Computed values

## TiLaLiO4 (P4/nmm)
r²SCAN+rVV10 results
cell volume per atom: 12 Å3/atom
experiment: volume = 12.28 Å³/atom (diffraction)

## Mg3Au (I-4)
r²SCAN results
net magnetization: 0.0 μB per atom

## Tl4RbBr5 (C2/m)
r²SCAN results
formation energy: -1.2 eV atom⁻¹

## Cs2SbICl5 (Cmmm)
HSEsol results
formation energy: -1.4 eV atom⁻¹

## PdAgK2F5 (P4/mmm)
HSE results
calculated smallest valence-to-conduction band separation at the same k-point: 1.99 eV

## Bi2Sr4O (I4mm)
DD-r²SCANH with spin-orbit coupling results
calculated electronic band gap: 1.2 eV

## Mn2SiB2 (Cmmm)
GGA-PBEsol results
cell volume per atom: 8 Å3/atom

## TiCuBe12 (Fm-3c)
r²SCAN+rVV10 results
formation energy: -0.1 eV atom⁻¹

## MgSO4 (P3_121)
r²SCAN results
cell volume per atom: 14 Å3/atom
experiment: MgSO4 (Pnma): volume = 11.35 Å³/atom (293 K, diffraction)

## Pt6Al2Si (P-62m)
r²SCAN results
compression modulus: 218 GPa

## AgMnSe2O6 (P2_1/c)
r²SCAN results
calculated smallest valence-to-conduction band separation at the same k-point: 0.88 eV

## NbMgK2F6 (Fm-3m)
r²SCAN results
remark: the magnetic order is undecided
largest site-resolved magnetic moment: 1.56 μ_B
saturation magnetization: 0.00 T
energy of the lowest non-ferromagnetic order relative to the ferromagnetic state: 0.0 meV per magnetic atom

## Mn3YLa2P3O3 (P4/nmm)
r²SCAN results
largest site-resolved magnetic moment: 3.68 μ_B
saturation magnetization: 0.00 T
energy of the lowest non-ferromagnetic order relative to the ferromagnetic state: -517 meV per magnetic atom

## InBa2O2N (Cmc2_1)
r²SCAN results
calculated smallest valence-to-conduction band separation at the same k-point: 2.24 eV

## SnPtMnLi (F-43m)
GGA-PBE results
cell volume per atom: 16 Å3/atom

## Pt3Ca2O8 (R-3m)
r²SCAN+rVV10 results
calculated electronic band gap: 1.4 eV